Within DFT (PBE), O<sub>2</sub>Zr (space group #139) is found to have a formation energy from the elements of -3.29 eV/atom. Measurements on O2Zr (monoclinic, P21/c) find a formation enthalpy of -258.5 kcal/mol (298 K).
cubic perovskite F<sub>3</sub>HgRb was studied in PBE0, where its net spin moment equals 0.00 μ_B/atom.
Within hybrid DFT (HSE06), AgCl<sub>6</sub>CsSi (space group #4) is found to have a calculated VBM–CBM gap of 3.86 eV.
Ni<sub>9</sub>Sn (space group #65) was studied in DFT (r2SCAN) (remark: the magnetic order is undecided), where its maximum local magnetic moment equals 0.86 Bohr magnetons, its magnetic polarization J equals 0.53 T, its abs(P(E<sub>F</sub>)) equals 69 % and its energy gain of the FM state over the most stable alternative spin configuration equals 0.0 meV per magnetic atom.
Within r2SCAN+U+rVV10, CoLuO<sub>3</sub> (space group #62) (remark: the magnetic order is undecided) is found to have a net spin moment of 0.00 μ_B/atom.
Bi<sub>2</sub>Ni<sub>3</sub>S<sub>2</sub> (space group #63) (non-spin-polarized) was studied in DFT (r2SCAN), where its V/N equals 18.4 Å³ per atom. In the lab, Bi2Ni3S2 (C2/m) shows a volume of 18.28 Å³/atom (diffraction).
Cs<sub>2</sub>NaS<sub>4</sub>Ta (space group #15) was studied in DFT (r2SCAN), where its V/N equals 36.2 Å³ per atom.
Within DFT (r2SCAN), C<sub>2</sub>TiV (space group #166) is found to have a modulus of rigidity of 217.1 GPa and a modulus of elasticity in tension of 522 GPa.
Within DFT (r2SCAN), AuGeSc (space group #187) is found to have a V/N of 18.6 Å³ per atom. As measured, AuGeSc (P63mc) has a volume of 18.34 Å³/atom (diffraction).
Within DFT (r2SCAN), O<sub>4</sub>Rb (space group #97) is found to have a calculated density of 2.33 g/cm³, a formation energy with respect to competing phases of 177 meV/atom, a cohesive energy of 2.82 eV/atom and a N(E<sub>F</sub>) of 0.91 per eV per atom.
Within DFT (PBE), B<sub>6</sub>La<sub>2</sub>Ni<sub>5</sub>Os<sub>2</sub> (space group #12) is found to have a V/N of 12.6 Å³ per atom.
Within DFT (r2SCAN), Co<sub>4</sub>NaSe<sub>4</sub> (space group #65) is found to have a net spin moment of 0.00 μ_B/atom.
Ba2CaUO6 (space group Fm-3m) was studied in r2SCAN+U, where its net spin moment equals 0.00 μ_B/atom.
Within DFT (r2SCAN), CaLuMg<sub>2</sub>Ni<sub>8</sub> (space group #160) is found to have a V/N of 13.7 Å³ per atom.
BeP<sub>2</sub>Zr<sub>2</sub> (space group #194) was studied in DFT (r2SCAN), where its formation energy from the elements equals -1.15 eV/atom.
Within DFT (r2SCAN), B<sub>2</sub>LaMg<sub>2</sub>Ni<sub>7</sub> (space group #166) is found to have a formation energy from the elements of -0.32 eV/atom.
Br<sub>4</sub>PdTl<sub>2</sub> (space group #51) was studied in r2SCAN+rVV10, where its V/N equals 29.1 Å³ per atom.
CaNSm<sub>3</sub> (space group #221) was studied in DFT (r2SCAN) (remark: 4f moments left out), where its net spin moment equals 0.25 μ_B/atom.
Mn2As2O7 (space group C2/m) was studied in r2SCAN+U+rVV10, where its maximum local magnetic moment equals 4.23 Bohr magnetons, its magnetic polarization J equals 0.00 T and its energy gain of the FM state over the most stable alternative spin configuration equals -6 meV per magnetic atom.
Within DFT (r2SCAN), orthorhombic perovskite CrO<sub>3</sub>Sc is found to have a calculated VBM–CBM gap of 2.40 eV.
Within r2SCAN+D4, CCl<sub>4</sub>Ti<sub>4</sub> (space group #10) is found to have a net spin moment of 0.00 μ_B/atom.
Within r2SCAN+U, Fe<sub>2</sub>KO<sub>4</sub> (space group #82) is found to have a formation energy from the elements of -1.52 eV/atom.
Within DFT (r2SCAN), AgKO<sub>6</sub>Ta<sub>2</sub> (space group #155) is found to have a calculated minimum direct band gap of 2.57 eV.
Within DFT (PBE), Cu<sub>3</sub>KS<sub>2</sub> (space group #164) (non-spin-polarized) is found to have a calculated density of 3.30 g/cm³ and a cohesive energy of 3.45 eV/atom. When Cu3KS2 (CsAg3S2 type, C2/m) is measured, the density is 4.46 g/cm³ (X-ray density, X-ray diffraction).